Calculated properties

Crystal & Space group & Case & Method & Remark & Result & measured \\
\hline
WCrZr & P$\bar{4}$m2 & - & r²SCAN & - & formation energy from the elements 0.0 eV atom⁻¹ & - \\
Ru$_4$RhHf$_5$ & P4/mmm & +1% biaxial strain in the (001) plane & mBEEF & - & theoretical energy band gap 0.0 eV & - \\
ScNi2B2C & I4/mmm & - & PET-OMat-S (machine-learned potential) & - & Hill-averaged shear modulus G$_H$ 71.24 GPa; E$_{Hill}$ 190.1 GPa; single-crystal elastic constant C11 272.0 GPa; single-crystal elastic constant C12 156.7 GPa; single-crystal elastic constant C13 131.1 GPa; single-crystal elastic constant C33 339.7 GPa & - \\
TaCo$_2$N$_3$ & C2/m & - & r²SCAN & - & cell volume per atom 9 Å³/atom & - \\
Ni$_2$PtCoSi$_4$ & I4mm & -1.2% biaxial strain in the (001) plane & r²SCAN & - & cell volume per atom 12 Å³/atom & - \\
NbScCaBaO$_6$ & R3 & - & SevenNet-0 (machine-learned potential) & without LO-TO splitting & highest phonon wavenumber at q = 0 (without LO–TO splitting) 759 cm^-1 & - \\
NiAs-type VS & - & at 7.5 GPa & r²SCAN & - & cell volume per atom 13 Å³/atom & VS (P63/mmc) at ambient pressure: volume 14.21 Å³/atom (diffraction) \\
Al$_2$PtFe & P4/mmm & - & r²SCAN & - & K$_0$ 204 GPa & - \\
Au$_2$Ni$_5$Sb & I4/mmm & on the lattice of Ni5Mn2Sb & r²SCAN & - & K$_0$ 280 GPa & - \\
CrNi & Pm-3m & - & LDA & - & magnetic moment 0.0 Bohr magnetons per atom & - \\
InSb & Pmna & +1.5% uniaxial strain along [001] & PBEsol & - & cell volume per atom 27 Å³/atom & unstrained InSb (F-43m): volume 34.12 Å³/atom (diffraction) \\
SrMgSn2Se4 & Cmmm & +3% biaxial strain in the (100) plane & r2SCAN-L & - & reflectance R at λ = 589 nm 49.06 %; index of refraction at 193 nm 1.544; imaginary part of the refractive index at 193 nm 1.737 & - \\